Calculated properties

DFT-PBEsol predicts that wurtzite BeO [P63mc] (-1% biaxial strain in the (0001) plane) has a perpendicular strain ε⊥ along the (0001) normal of 0.371 %.
rigid-ion Morse (force field) gives SnTiO4 [P6_3, no. 173] (remark: doubtful) a mean atomic volume of 26.0 Å^3/atom.
GFN1-xTB (tight binding) gives GeBi4Te7 [P-3m1, no. 164] (-2.25% strain along [1-100], no Poisson relaxation) an E(ε) − E(0) of 5.123 meV atom⁻¹ and a uniaxial stress (tension positive) of -2.726 GPa.
DFT-PBEsol gives PbSiGe6 [Amm2] (+1.6% uniaxial strain along [010]) a calculated energy gap of 0.00 eV.
PET-MAD-S 1.6 (machine-learned potential) gives Ta5HfC6 [P-3m1, no. 164] (remark: without LO-TO splitting) a top zone-centre optical mode of 650 1/cm.
DFT-PBEsol gives Ti3Ni3Ga2B [Amm2] (+1% biaxial strain in the (001) plane) an electronic DOS in a window of about ±0.2 eV centered on the Fermi energy of 0.772 states/eV per atom, an E(ε) − E(0) of 1.506 meV atom⁻¹ and a mean in-plane stress σ∥ (positive = tensile) of 1.931 GPa.
DFT-PBEsol predicts that ZnNiO2 [R-3m, no. 166] has a mean atomic volume of 9.3 Å^3/atom.
AM05 predicts that NiPt [Pm-3m] has an electronic DOS in a window of about ±0.2 eV centered on the Fermi energy of 1.646 states/eV per atom, an average Fermi velocity of 3.234 10⁵ m/s and a total energy with respect to the CuPt structure type of 42.57 meV atom⁻¹.
DFT (r2SCAN) gives BaSnHfTiO6 [F-43m, no. 216] a formation enthalpy of -2.98 eV atom⁻¹.
DFT-PBE gives BiMnO3 [R3m, no. 160] a formation enthalpy of -1.42 eV atom⁻¹.
PBE0@PBE gives Ag2Se [Pn-3m, no. 224] (under 1.5 GPa pressure) a calculated energy gap of 3.42 eV. As measured, Ag2Se (P212121) at ambient pressure has a band gap of 0.2 eV (polycrystal).
DFT-PBE gives MnSO4 [Cmcm, no. 63] ((100) in-plane biaxial strain of -0.75%) a net magnetic moment μ of 0.83 μB per atom.
SevenNet-0 (machine-learned potential) gives Ag4CTe6O [P-62m, no. 189] a softest optical mode frequency at q = 0 (negative if unstable) of -266.0 1/cm.
DFT-PBE gives a sheet of SnCdSeTe an average nearest-neighbour interatomic distance of 2.724 angstrom, a thickness t measured between outermost atomic centres of 2.992 angstrom, an a-axis lattice constant of 4.442 angstrom, a unit cell dimension b of 4.868 angstrom and an average of the 3 shortest interatomic distances from the Cd site of 2.700 angstrom.
PET-OMAD-S (machine-learned potential) predicts that In2ScAlN4 [Pm, no. 6] ((100) in-plane biaxial strain of +1%) has a mean atomic volume of 14.0 Å^3/atom.
DFT-PBE gives ZrVMn [Imma, no. 74] a formation enthalpy of -0.19 eV atom⁻¹.
PET-OMat-S (machine-learned potential) predicts that Co2PdNi [Pmmm, no. 47] has an arithmetic mean of the Voigt and Reuss shear moduli of 81.21 GPa, a polycrystalline Young's modulus (Hill) of 211.3 GPa, a Poisson's ratio (Voigt–Reuss–Hill average) of 0.301, an aggregate compressional wave velocity VP of 5.420 km/s, a transverse wave speed cT in a polycrystalline solid of 2.893 km/s and a θD from elastic constants of 419.0 K.
DFT-PBEsol gives NiSi [Pmmn, no. 59] a softest optical mode frequency at q = 0 (negative if unstable) of 181.1 1/cm.
MACE-MPA-0 (machine-learned potential) gives In2AlB3N6 [P3m1, no. 156] (remark: doubtful: it includes the strain energy of another functional's geometry) a formation enthalpy of -0.01 eV atom⁻¹.
DFT-PBEsol gives a 2D form of FeClI (remark: doubtful) a work function of 5.33 eV.
DFT (r2SCAN) predicts that a 2D form of WReSSe3 (biaxially strained in plane by -1.5%) has an electronic DOS in a window of about ±0.2 eV centered on the Fermi energy of 0.362 states/eV per atom.
SevenNet-l3i5 (machine-learned potential) gives In2GeSiO7 [Cm] (+1.2% biaxial strain in the (001) plane) a mean atomic volume of 13.0 Å^3/atom.
PET-OMAD-S+D3(BJ) (machine-learned potential) predicts that AgAlCl2Br2 [Cm, no. 8] has a mean atomic volume of 22.8 Å^3/atom.
DFT-PBEsol gives a sheet of Zr2P2ClBr (+2% biaxial strain in its plane) an average nearest-neighbour interatomic distance of 2.645 angstrom, a thickness t measured between outermost atomic centres of 7.281 angstrom, a minimum distance from Br to its nearest neighbors of 2.871 angstrom and a longest Br–neighbour distance in the first coordination sphere of 2.871 angstrom.
DFT-PBE gives CrSbO4 [Cmcm, no. 63] (remark: not the ground state) a highest spin magnetic moment among all atomic sites of 2.950 μ_B.
DFT-PBEsol gives SnSi5 [P3m1, no. 156] an a-axis lattice constant of 3.969 angstrom, a lattice parameter c of 9.771 angstrom, a ρ of 3.229 g/cm^3 and an average nearest-neighbour interatomic distance of 2.386 angstrom.
DFT-PBEsol predicts that CdIn2SiO6 [P-6m2, no. 187] has a mean atomic volume of 12.7 Å^3/atom.
DFT-PBEsol gives MnFeNi6 [Pmm2, no. 25] a net magnetic moment μ of 1.14 μB per atom.
DFT (LDA) gives LaYSc2O6 [I-42m, no. 121] ((110) in-plane biaxial strain of +1%) a mean atomic volume of 12.3 Å^3/atom.
DFT-PBEsol predicts that PtInSn [Pmmn, no. 59] has an a-axis lattice constant of 4.533 angstrom, a unit cell dimension b of 4.541 angstrom, a lattice parameter c of 12.75 angstrom, a ρ of 10.84 g/cm^3 and an average nearest-neighbour interatomic distance of 2.754 angstrom.
DFT-PBE gives Mn3Fe3Ga2C2 [P-4m2, no. 115] a ρ of 7.538 g/cm^3, an average nearest-neighbour interatomic distance of 2.050 angstrom, an a-axis lattice constant of 3.786 angstrom, a lattice parameter c of 7.620 angstrom and an average of the 2 shortest interatomic distances from the Mn site of 1.903 angstrom.
DFT-PBEsol gives ordered Ga0.25Al0.75N [P-43m, no. 215] (under 16 GPa pressure) an a-axis lattice constant of 4.307 angstrom, a ρ of 4.295 g/cm^3, an average nearest-neighbour interatomic distance of 1.859 angstrom, a minimum distance from Ga to its nearest neighbors of 1.905 angstrom, a longest Ga–neighbour distance in the first coordination sphere of 1.905 angstrom and a ΔV/V of -6.769 %.